Formula & Symmetry & Case & Functional & Remark & Result & measured \\
\hline
(11$\bar{2}$0) ordered RhZn$_{2}$Ge$_{0.5}$Si$_{0.5}$ surface & P$\bar{6}$m2 & thickness t = 10.2 Å & optB88-vdW & - & work function 4.91 eV & - \\
FrICl2 & R-3m & - & PBEsol & without LO-TO splitting & highest zone-center phonon 263 cm-1 & - \\
ordered Mg$_{0.25}$Zn$_{0.75}$S & I$\bar{4}$2m & substitutional antimony on the sulfur site (Sb$_{\mathrm{S}}$), 1-in-16 replacement & HSEsol & doubtful & calculated widest gap near the Fermi level 1.368 eV; net spin moment of the cell 1 μB; largest spin moment on one atom 0.454 μB & Mg0.25Zn0.75S (alloy, P63mc): band gap 3.95 eV (film, 300 K, optical transmission) \\
(0001) hexagonal terbium(III) oxide surface & - & thickness t = 5.8 Å & rMS-RPBEl & doubtful: it includes the strain energy of another functional's geometry & surface energy 0.51 J/m2 & - \\
(010) CaIrGaSn surface & Cmc2$_{1}$ & thickness t = 10.5 Å & SCAN+rVV10 & - & calculated band gap 0.00 eV & - \\
TaRhCoZn & F-43m & (110) surface, 4.2 Å film & HSE06 & doubtful & work function 4.46 eV & - \\
Nb3Si2 & P4/mbm & - & r²SCAN & - & formation energy -0.71 eV/atom & - \\
orthorhombic CaVO$_{3}$ & Pnma & - & PBEsol+DMFT & - & largest lasting moment of a d shell in the paramagnet 0.429 μB; largest instantaneous moment of a d shell 1.573 μB; mass enhancement of the quasiparticles 1.692 & - \\
GaAl$_{3}$N$_{3}$Sb & - & neutral antimony vacancy (V$_{\mathrm{Sb}}$) in a sheet, supercell of 32 atoms & HSE06 & doubtful & density of states within about 0.4 eV of the Fermi level 0.118 states/eV per atom & - \\
molybdenum monoboride & C2/c & substitutional zirconium on the molybdenum site (Zr$_{\mathrm{Mo}}$), 1-in-14 replacement & r2SCAN-L & doubtful: it includes the strain energy of another functional's geometry & substitution energy -0.60 eV & - \\
Ru$_{4}$Rh$_{3}$ & P6$_{3}$/m & - & r²SCAN & - & lattice constant a 7.165 Å; lattice constant c 4.277 Å & - \\
Ta$_{3}$Ti$_{2}$V$_{2}$C$_{7}$ & R$\bar{3}$m & substitutional germanium on the carbon site (Ge$_{\mathrm{C}}$) (next to 3 Ta and 3 Ti), 4.76% Ge-doped & OFR2 & - & density of states within about 0.4 eV of the Fermi level 0.368 states/eV per atom & - \\
LaY$_{2}$Ni$_{4}$Zn$_{2}$ & C2/m & - & mBEEF & - & density of states within about 0.4 eV of the Fermi level 0.658 states/eV per atom & - \\
MnCo3Fe6Ni6 & I4mm & - & MEAM (force field) & - & shear modulus (Hill average) 64.72 GPa; Young's modulus (Hill average) 173.9 GPa; highest zone-centre vibration of the computed cell 301.5 cm⁻¹; energy of mixing from Mn2Fe3Ni3 and Co2Fe3Ni3 in the P4mm structure 1.544 meV/atom; Poisson's ratio (Hill average) 0.344; longitudinal speed of sound in a polycrystal 5.708 km/s & - \\
ZrNb$_{5}$C$_{5}$ & P$\bar{1}$ & substitutional hafnium on the niobium site (Hf$_{\mathrm{Nb}}$) (site 2 of 3), 1-in-15 replacement & BEEF-vdW & - & density of states within about 0.4 eV of the Fermi level 0.384 states/eV per atom & - \\
La2Cr2C3 & C2/m & neutral La vacancy, 28-atom cell & r²SCAN & - & mean outward shift of the defect site's first shell of neighbours -0.015 Å; largest shift of a host atom 0.473 Å & - \\
CuFe2S3 & Pnma & As substituting for S (next to 2 Cu and 2 Fe), 1 in 12 & r²SCAN & doubtful: the run may have ended in a false, metastable or unconverged electronic or spin state & density of states within about 0.4 eV of the Fermi level 0.692 states/eV per atom & - \\
RhNi3Al4 & P4/mmm & (110) surface, 8.2 Å film & HSE06 & - & calculated band gap 0.00 eV & - \\
molybdenum mononitride & P31c & substitutional hafnium on the molybdenum site (Hf$_{\mathrm{Mo}}$) (site 1 of 2), 1-in-24 replacement & AM05 & doubtful: it includes the strain energy of another functional's geometry & substitution energy -1.87 eV & - \\
Mn2FeAl3 & P4/mmm & (101) surface, 10.8 Å film & v2-sregTM & - & magnetic moment 0.95 μB/atom & - \\
Ba$_{3}$ScTi$_{2}$O$_{9}$ & P$\bar{3}$m1 & substitutional bismuth on the titanium site (Bi$_{\mathrm{Ti}}$), 1-in-4 replacement & rMS-RPBEl & doubtful: it includes the strain energy of another functional's geometry & substitution energy 5.93 eV & - \\
ordered LaSe$_{0.5}$S$_{1.5}$ & Pc & - & vdW-DF-cx & doubtful: it includes the strain energy of another functional's geometry & energy of mixing from LaSe2 and LaS2 in the P21/c structure -1.036 meV/atom & - \\
YGe$_{2}$NbO$_{8}$ & I$\bar{4}$m2 & substitutional antimony on the germanium site (Sb$_{\mathrm{Ge}}$) (site 1 of 2), 1-in-6 replacement & PBEsol & - & substitution energy 2.93 eV & - \\
ordered Sn$_{0.4}$Ge$_{0.2}$Si$_{0.4}$ & C2/m & - & LDA & - & density of states within about 0.2 eV of the Fermi level 0.044 states/eV per atom & - \\